Computed values

1. 4H-BaMnO3 (P6_3/mmc): r2SCAN largest atomic magnetic moment 2.42 μ_B, spontaneous magnetization 0.00 T, energy by which FM order is favored over the best competing order -88 meV per magnetic atom [experiment: BaMnO3 (P63cm): ordered moment = 1.31 μB (for Mn, at 1.7 K, by neutron diffraction, on a powder)]
2. CuBrCl (Cm): r2SCAN largest atomic magnetic moment 0.52 μ_B, spontaneous magnetization 0.00 T, energy by which FM order is favored over the best competing order -20 meV per magnetic atom
3. Eu2BrClF2 (P4mm): r2SCAN (remark: the magnetic order is undecided) largest atomic magnetic moment 6.78 μ_B, spontaneous magnetization 1.32 T, energy by which FM order is favored over the best competing order 0.0 meV per magnetic atom
4. GdIr2Ge2 (I4/mmm): r2SCAN largest atomic magnetic moment 7.12 μ_B, spontaneous magnetization 0.00 T, abs((N_↑ − N_↓)/(N_↑ + N_↓)) at EF 0.0 %, energy by which FM order is favored over the best competing order -24 meV per magnetic atom
5. Li5V4O9 (P1): r²SCAN+U (remark: the magnetic order is undecided) largest atomic magnetic moment 1.46 μ_B, spontaneous magnetization 0.00 T, energy by which FM order is favored over the best competing order -10 meV per magnetic atom
6. BaCu2O3 (P4_12_12): r2SCAN largest atomic magnetic moment 0.55 μ_B, spontaneous magnetization 0.00 T, energy by which FM order is favored over the best competing order -63 meV per magnetic atom
7. Ce3TaO4Cl6 (P6_3/m): r²SCAN+rVV10 (remark: the magnetic order is undecided) largest atomic magnetic moment 0.94 μ_B, spontaneous magnetization 0.00 T
8. YCrSiO5 (C2/c): r²SCAN+U largest atomic magnetic moment 2.31 μ_B, spontaneous magnetization 0.00 T, energy by which FM order is favored over the best competing order -12 meV per magnetic atom
9. NiCoO(PO4) (Imma): r2SCAN largest atomic magnetic moment 1.63 μ_B, spontaneous magnetization 0.00 T
10. GdFeF6 (Fm-3m): PBE largest atomic magnetic moment 6.76 μ_B, spontaneous magnetization 0.16 T
11. UFeSi2 (P2_1/m): PBE largest atomic magnetic moment 1.56 μ_B, spontaneous magnetization 0.32 T, abs((N_↑ − N_↓)/(N_↑ + N_↓)) at EF 71 %, energy by which FM order is favored over the best competing order 3 meV per magnetic atom
12. Co6Pt (R-3): r2SCAN largest atomic magnetic moment 2.00 μ_B, spontaneous magnetization 1.68 T, abs((N_↑ − N_↓)/(N_↑ + N_↓)) at EF 72 %, energy by which FM order is favored over the best competing order 199 meV per magnetic atom
13. MnH2 (P4_2/mnm): r2SCAN largest atomic magnetic moment 2.74 μ_B, spontaneous magnetization 1.74 T, abs((N_↑ − N_↓)/(N_↑ + N_↓)) at EF 65 %, energy by which FM order is favored over the best competing order 14 meV per magnetic atom
14. ThMnSi3 (I4mm): r2SCAN largest atomic magnetic moment 1.40 μ_B, spontaneous magnetization 0.15 T, abs((N_↑ − N_↓)/(N_↑ + N_↓)) at EF 0.0 %, energy by which FM order is favored over the best competing order 12 meV per magnetic atom
15. BaVCoAs2 (P4/nmm): r2SCAN largest atomic magnetic moment 1.49 μ_B, spontaneous magnetization 0.00 T, abs((N_↑ − N_↓)/(N_↑ + N_↓)) at EF 0.0 %, energy by which FM order is favored over the best competing order -57 meV per magnetic atom
16. LiCoIn2 (Fm-3m): r2SCAN largest atomic magnetic moment 1.16 μ_B, spontaneous magnetization 0.00 T, abs((N_↑ − N_↓)/(N_↑ + N_↓)) at EF 0.0 %, energy by which FM order is favored over the best competing order -54 meV per magnetic atom
17. Ag3Mn2O5 (P-1): r²SCAN+U largest atomic magnetic moment 3.32 μ_B, spontaneous magnetization 0.70 T, energy by which FM order is favored over the best competing order 4 meV per magnetic atom
18. Cs9GdTe6 (Cm): PBE largest atomic magnetic moment 6.96 μ_B, spontaneous magnetization 0.08 T, energy by which FM order is favored over the best competing order 0.0 meV per magnetic atom
19. Na4NiO4 (P-1): r2SCAN largest atomic magnetic moment 1.99 μ_B, spontaneous magnetization 0.00 T, energy by which FM order is favored over the best competing order -11 meV per magnetic atom
20. EuGdAgS3 (C2/m): r²SCAN+rVV10 (remark: the magnetic order is undecided) largest atomic magnetic moment 6.99 μ_B, spontaneous magnetization 1.19 T, abs((N_↑ − N_↓)/(N_↑ + N_↓)) at EF 100 %, energy by which FM order is favored over the best competing order 3 meV per magnetic atom
21. Li3CrMnP2 (Pccm): r2SCAN largest atomic magnetic moment 3.75 μ_B, spontaneous magnetization 0.00 T
22. KVF3 (I4/mcm): r²SCAN+U largest atomic magnetic moment 2.26 μ_B, spontaneous magnetization 0.00 T, energy by which FM order is favored over the best competing order -31 meV per magnetic atom
23. Gd2ZnAl3 (P6_3/mmc): PBE largest atomic magnetic moment 7.11 μ_B, spontaneous magnetization 0.00 T, abs((N_↑ − N_↓)/(N_↑ + N_↓)) at EF 0.0 %, energy by which FM order is favored over the best competing order -2 meV per magnetic atom
24. orthorhombic SmMnO3: r²SCAN+U (remark: 4f moments left out) largest atomic magnetic moment 3.35 μ_B, spontaneous magnetization 0.79 T, energy by which FM order is favored over the best competing order 5 meV per magnetic atom
25. Mn3Ti2O8 (C2/m): r2SCAN largest atomic magnetic moment 3.95 μ_B, spontaneous magnetization 0.00 T, energy by which FM order is favored over the best competing order -30.5 meV per magnetic atom
26. K2NiOsO6 (Fm-3m): r2SCAN largest atomic magnetic moment 1.69 μ_B, spontaneous magnetization 0.00 T, energy by which FM order is favored over the best competing order -48 meV per magnetic atom
27. K2HgRuCl6 (Fm-3m): r²SCAN+rVV10 (remark: the magnetic order is undecided) largest atomic magnetic moment 0.86 μ_B, spontaneous magnetization 0.00 T, abs((N_↑ − N_↓)/(N_↑ + N_↓)) at EF 0.0 %, energy by which FM order is favored over the best competing order -1 meV per magnetic atom
28. FeMoO4Br (P4/nmm): r²SCAN+U+rVV10 largest atomic magnetic moment 3.89 μ_B, spontaneous magnetization 0.00 T, energy by which FM order is favored over the best competing order -24 meV per magnetic atom
29. MnRuF7 (P3m1): r²SCAN+U largest atomic magnetic moment 4.12 μ_B, spontaneous magnetization 0.16 T, energy by which FM order is favored over the best competing order -62 meV per magnetic atom
30. TiAl (Pmma): r2SCAN largest atomic magnetic moment 0.72 μ_B, spontaneous magnetization 0.00 T, abs((N_↑ − N_↓)/(N_↑ + N_↓)) at EF 0.0 %, energy by which FM order is favored over the best competing order -24 meV per magnetic atom
31. RuPt3 (Pm-3m): r2SCAN largest atomic magnetic moment 1.83 μ_B, spontaneous magnetization 0.00 T, abs((N_↑ − N_↓)/(N_↑ + N_↓)) at EF 0.0 %, energy by which FM order is favored over the best competing order -139 meV per magnetic atom
32. NiMn(BO3)2 (R-3): r²SCAN+U largest atomic magnetic moment 2.60 μ_B, spontaneous magnetization 0.14 T, energy by which FM order is favored over the best competing order -3 meV per magnetic atom